[PBE+U] Ni5AgF12 in Cmmm: E_form = -2.17 eV per atom
[PBE+U] KTlCoO2 in C2/c: E_form = -1.18 eV per atom
[PBE] SnGe in Imm2: E_form = 0.06 eV per atom
[PET-MAD-S 1.6 (machine-learned potential)] tungsten tin selenide WSnSe4, freestanding sheet: E_form = -0.33 eV per atom
[r2SCAN] intermetallic TaCu in R-3m (remark: doubtful: it includes the strain energy of another functional's geometry): E_form = 0.31 eV per atom
[MACE-MPA-0 (machine-learned potential)] barium indium tantalum oxide Ba2InTaO6 in P4/mmm: E_form = -2.76 eV per atom
[PBEsol+D3] MgCdTe2 in I-42d: E_form = -0.54 eV per atom
[PBEsol] TaC in R3m: E_form = 0.30 eV per atom [lab value: TaC (Fm-3m): formation enthalpy = -144 kJ/mol, or -0.746 eV/atom]
[PBE] HfCrGa4 in Pmmm: E_form = -0.06 eV per atom
[PBEsol] lutetium niobium oxide LuNbO4 in P-4m2: E_form = -3.06 eV per atom
[PBEsol] gallium tantalum oxide GaTaO4 in C2 (remark: doubtful: it includes the strain energy of another functional's geometry): E_form = -2.25 eV per atom
[r2SCAN] RbNaCuBr4 in I-4m2: E_form = -1.22 eV per atom
[vdW-DF] Si2CGe in P3m1: E_form = 0.25 eV per atom
[WC] AuFeC2O6 in R-3 (remark: not the ground state; doubtful: it includes the strain energy of another functional's geometry): E_form = -0.98 eV per atom
[SevenNet-l3i5 (machine-learned potential)] potassium scandium hafnium oxide KScHf2O6 in Amm2: E_form = -3.13 eV per atom
[MACE-MPA-0+D3(BJ) (machine-learned potential)] strontium zirconium oxide SrZrO3 in Pnma: E_form = -3.50 eV per atom [lab value: formation enthalpy = -1767.3 kJ/mol (298 K)]
[PBEsol] intermetallic Ag5In3Bi4 in Pmm2: E_form = 0.08 eV per atom
[MACE-MPA-0 (machine-learned potential)] ScSbSeTe2 in Imm2: E_form = -0.47 eV per atom
[SevenNet-l3i5 (machine-learned potential)] Mg2ScGa3O8 in R-3m: E_form = -2.40 eV per atom
[r2SCAN] scandium lutetium oxide ScLuO3 in R-3c (remark: doubtful: it includes the strain energy of another functional's geometry): E_form = -3.72 eV per atom
[vdW-DF-C09] intermetallic La3ScAg4 in Im-3m (remark: doubtful: it includes the strain energy of another functional's geometry): E_form = -0.17 eV per atom
[PBE] intermetallic Ta3V8W in R3m: E_form = -0.11 eV per atom
[PBEsol+D3(BJ)] BiSbSeTe2 in C2/m, C2/m atomic arrangement with 67% mixed pairs: E_form = -0.23 eV per atom
[PBE+U] ordered Ba1.5Ca0.5CoO3 in Cm: E_form = -2.39 eV per atom
[optB88-vdW] ordered Hf0.5Zr0.5C in R-3m (remark: doubtful: it includes the strain energy of another functional's geometry): E_form = -1.05 eV per atom
[PBEsol] scandium tin oxide Sc2SnO5 in Cmcm: E_form = -2.92 eV per atom
[AM05] FeTeSe in Pmn21 (remark: doubtful: it includes the strain energy of another functional's geometry): E_form = -0.28 eV per atom
[LDA] NaYSi2O6 in P4/mmm (remark: doubtful: it includes the strain energy of another functional's geometry): E_form = -3.10 eV per atom
[PBE+D3(BJ)] demicheleite-(Cl) (BiSCl): E_form = -0.79 eV per atom [lab value: formation enthalpy = -207.5 kJ/mol (powder, 298 K, decomposition pressure measurements)]
[r2SCAN] Ga3P2As in Imm2 (remark: doubtful: it includes the strain energy of another functional's geometry): E_form = -0.50 eV per atom
[PET-MAD-S 1.6 (machine-learned potential)] Ca3AsF3 in Pm-3m: E_form = -2.82 eV per atom
[PET-MAD-S 1.6 (machine-learned potential)] Sc2TaAsN4 in P-6m2: E_form = -1.16 eV per atom